Calculated properties

K4SnPbSe2Te2 (Pm)
functional: HSE06
calculated band gap Eg: 1.43 eV

RbScO2 (P63/mmc), at 3 GPa
functional: HSE06
lowest Γ-point phonon frequency excluding acoustic modes (imaginary reported as negative): 72.16 cm-1

cubic PtGe (P2_13)
functional: LDA
DOS within ~0.2 eV of EF: 0.326 states/eV per atom

monoclinic Ba2LiAgP2 (C2/m)
functional: TASK
remark: doubtful
electron band mass: 0.43 m0

Ba2Te2SeS (P1), -1.2% biaxial strain in the (001) plane
functional: vdW-DF-cx
calculated smallest valence-to-conduction band gap at the same k-point: 0.832 eV

orthorhombic Li4CuNI2 (Immm)
functional: PET-MAD-S 1.6 (machine-learned potential)
remark: without LO-TO splitting
highest optical phonon frequency at Γ: 618 cm-1

cubic RuPdZnGa (F-43m)
functional: PBEsol
bulk modulus K: 198 GPa

zincblende ZnO
functional: HSE06
calculated smallest valence-to-conduction band gap at the same k-point: 2.219 eV
expt.: band gap 3.27 eV (zinc blende)

orthorhombic ordered Bi2Te1.5S1.5 (Pmn2_1)
functional: LDA
harmonic average of the effective mass of holes over crystal directions: 0.407 m0
ΔH_mix relative to Bi2S3 (Pnma) and Bi2Te3 (Pnma): 52.23 meV/atom

orthorhombic Na2GeCl4 (Cmmm)
functional: LDA
harmonic average of the effective mass of holes over crystal directions: 1.624 m0
Voigt–Reuss–Hill shear modulus: 12.06 GPa
Hill Young's modulus EH: 30.47 GPa
frequency of the highest optical mode at Γ in the computed cell: 236.2 cm-1
ν (Hill average): 0.264
aggregate compressional wave velocity VP: 3.743 km/s

trigonal CrNiSe2 (P-31m), same cell size and shape as TiCrSe2
functional: PBEsol
mean nearest-neighbour distance: 2.563 Å
average nearest-neighbor distance at the 6-coordinate Ni site: 2.565 Å

orthorhombic NaBiZr2O6 (Imm2)
functional: MS2
remark: doubtful: it includes the strain energy of another functional's geometry
formation energy from the elements: -2.74 eV per atom

tetragonal MgZrRuRh (P4mm)
functional: PET-OMat-S (machine-learned potential)
average volume per atom: 16.5 Å³ per atom

8H-SiC
functional: r2SCAN+D4
lowest Γ-point phonon frequency excluding acoustic modes (imaginary reported as negative): 115.0 cm-1
average electronic part of the relative permittivity: 6.576
directionally averaged long-wavelength refractive index: 2.564
birefringence Δn (ne − no): 0.031
expt.: SiC (8-layer polytype, P63mc): size of the birefringence 0.0377 (doped, at 584 nm, interference fringes in a prism); SiC (phase not stated): electronic permittivity 6.7 (approximate), refractive index 2.68 (average index)

monoclinic Cd3ZnS3Te (Pm), ε_biax = +1% in the (010) plane, all other strains zero
functional: HSE06
mean nearest-neighbour distance: 2.504 Å
minimum distance from S to its nearest neighbors: 2.352 Å
maximum first-shell S–neighbour separation r_max: 2.593 Å

trigonal BaTiV2O8 (P-3m1), same cell size and shape as BaHfV2O8
functional: DSH
calculated smallest valence-to-conduction band gap at the same k-point: 5.154 eV